- Y2SiCrO8 [I-4]: r2SCAN median photon energy hν for optical transitions 4.985 eV
- Kr [P63/mmc]: HSE06+D3 density ρ 2.458 g/cm^3, mean nearest-neighbour distance 4.309 Å, unit-cell parameter a 4.309 Å, c 7.043 Å, average nearest-neighbor distance at the 12-coordinate Kr site 4.310 Å [experiment: Kr (P63/mmc): a = 4 Å (film, 26 K); Kr (fcc, Fm-3m): density = 3000 kg/m³]
- PdNi6Cu3Sn2 [P-3m1]: SevenNet-0 (machine-learned potential) c11 212.6 GPa, c12 134.0 GPa, c13 118.6 GPa, c33 238.9 GPa, c44 22.53 GPa
- monoclinic Ni4Pd3Pt [Cm, monoclinic], without spin polarization: PBEsol unit-cell parameter a 11.05 Å, b 2.667 Å, c 8.696 Å, density ρ 12.29 g/cm^3, mean nearest-neighbour distance 2.520 Å
- tetragonal La2SbO2 [I4/mmm, tetragonal]: BEEF-vdW E_f -2.77 eV per atom
- trigonal ZrTaCSn [P3m1, trigonal], P3m1-ordered, unlike-pair fraction 17%: r2SCAN density ρ 9.967 g/cm^3, mean nearest-neighbour distance 2.435 Å, unit-cell parameter a 3.303 Å, c 28.42 Å
- rhombohedral ReB3 [R-3m, rhombohedral], (0001) plane strained biaxially by -1.5%: r2SCAN calculated Eg 0.00 eV
- triclinic C12H10Cl2ZnN2O4 [P-1, triclinic]: vdW-DF-C09 (remark: doubtful: it includes the strain energy of another functional's geometry) E_f -0.38 eV per atom
- orthorhombic MnPtIr2 [Pmmm, orthorhombic]: HSE06 net magnetic moment μ 0.00 μ_B/atom
- As5P, sheet, biaxially strained in plane by +3%: r2SCAN (remark: doubtful: it relaxed to a cell whose proportions differ from the given one's by over 8%) IP 5.01 eV
- tetragonal AlFe3V2 [P4/mmm, tetragonal]: PBEsol electronic DOS in a window of about ±0.2 eV centered on the Fermi energy 0.851 states/eV per atom, spin polarisation near the Fermi level 51.23 %, maximum local spin moment 0.835 Bohr magnetons, magnetocrystalline anisotropy energy (positive for an easy axis) -0.003 meV per atom, magnetocrystalline anisotropy energy density (positive for an easy axis) -0.037 MJ/m³, orbital contribution to the magnetic moment of the most magnetic element 0.003 Bohr magnetons
- Sr2InBi5 [I4/mmm], started as I4/mmm: rVV10 E_f -0.44 eV per atom